Calculated properties

Within r2SCAN meta-GGA, InAl2PAs2 (space group #119) is found to have a directionally averaged hole effective mass (harmonic mean) of 0.245 mₑ.

HfNbAlC (space group P-6m2) (P-6m2 order with 33% unlike pairs) was studied in DFT (PBE), where its V/N equals 15.6 Å^3/atom.

Within PBE+U, K2FeC2O6 (space group #43) is found to have a net magnetic moment μ of 0.00 μB per atom.

Within DFT (PBEsol), In4GaP3As2 (space group R3m) (+2.4% biaxial strain in the (0001) plane) is found to have a strain perpendicular to the (0001) plane of -1.372 %.

Mo2Se3Te (space group P3m1) (+2.4% uniaxial strain along [11-20], other dimensions held) was studied in HSE06 hybrid DFT, where its calculated band gap E_g equals 0.98 eV. Experiment gives Mo2Se3Te (alloy, P63/mmc) an optical gap of 1.42 eV (1 layer, photoluminescence peak).

Nb2CN (space group #74) (uniaxial [100] strain of -0.5%) was studied in DFT (PBE), where its V/N equals 11.0 Å^3/atom.

Within PBEsol+D3, Cs2SbCl6 (space group #141) (-4.5% biaxial strain parallel to (100)) is found to have a calculated band gap E_g of 0.00 eV.

Within PET-OMat-S (machine-learned potential), RuPb2TaO6 (space group #225) (-2% biaxial strain parallel to (111)) is found to have a strain-induced change in total energy of 7.512 meV atom⁻¹ and an average in-plane normal stress (+ tensile, − compressive) of -4.688 GPa.

HfNiSi2 (space group #31) (uniaxial [100] strain of +1.5%) was studied in DFT (PBE), where its maximum first-shell Ni–neighbour separation r_max equals 2.593 angstrom and its average strain perpendicular to the loading direction equals -0.557 %.

GdScSi4 (space group #119) was studied in DFT (PBEsol), where its net magnetic moment μ equals 1.14 μB per atom.

Within DFT (PBEsol), Li3TlTe3 (space group #221) (+0.5% biaxial strain parallel to (111)) is found to have a calculated band gap E_g of 0.00 eV.

MnP-type ZrTe (space group Pnma) was studied in optB86b-vdW, where its V/N equals 24.3 Å^3/atom. When it is measured, the volume is 24.20 Å³/atom (293 K, diffraction).

Within r2SCAN meta-GGA, ordered InTe0.5S0.5 (space group #69) (-2% biaxial strain parallel to (100)) (remark: doubtful: the gap is so narrow that the bands may be crossed or inverted) is found to have a calculated direct gap E_g,dir of 0.129 eV.

caesium cadmium chloride (CsCdCl3) (space group #221) (lattice fixed to that of CsCdBr3) was studied in r2SCAN meta-GGA, where its VRH shear modulus G equals 10.05 GPa, its Hill Young's modulus E_H equals 24.56 GPa, its elastic stiffness c11 equals 25.79 GPa, its elastic stiffness c12 equals 9.18 GPa and its elastic stiffness c44 equals 11.41 GPa.

Ni2RuGe (space group Fm-3m) was studied in AM05 (remark: doubtful), where its highest spin moment of any atom equals 0.000 μ_B.

Mg3Ag2P2S (space group #123) was studied in PET-OMAD-S (machine-learned potential), where its frequency of the lowest Γ-point optical mode (negative values denote imaginary frequencies) equals 40.79 cm^-1.

Within DFT (PBEsol), trigonal tellurium (space group #152) is found to have a V/N of 31.7 Å^3/atom. Experiment gives it a volume of 34.00 Å³/atom (diffraction).

ordered Si0.5Sn0.5 (space group #194) was studied in DFT (PBE), where its Debye temperature (elastic) equals 243.2 K.

Within HSE06@PBE, Hg3AsSe4I (space group #186) is found to have a calculated direct gap E_g,dir of 2.102 eV.

CdHgZnTe3 (space group #44) was studied in Stillinger-Weber (force field), where its V/N equals 31.9 Å^3/atom.

CsCu2I3 (space group #63) (+2.25% biaxial strain parallel to (010)) was studied in DFT (PBE), where its conduction-band effective mass equals 0.27 mₑ.

AlInGa2S6 (space group #146) was studied in r2SCANh, where its calculated band gap E_g equals 2.05 eV.

Within DFT (PBEsol), Pb5Zr3Sn2O15 (space group #160) (remark: doubtful) is found to have a directionally averaged hole effective mass (harmonic mean) of 1.928 mₑ.

K3RbSeTe4 (space group #44) (-1.5% equibiaxial strain in (001), other strain components zero) was studied in DFT (PBE) (remark: doubtful), where its maximum first-shell Rb–neighbour separation r_max equals 3.755 angstrom.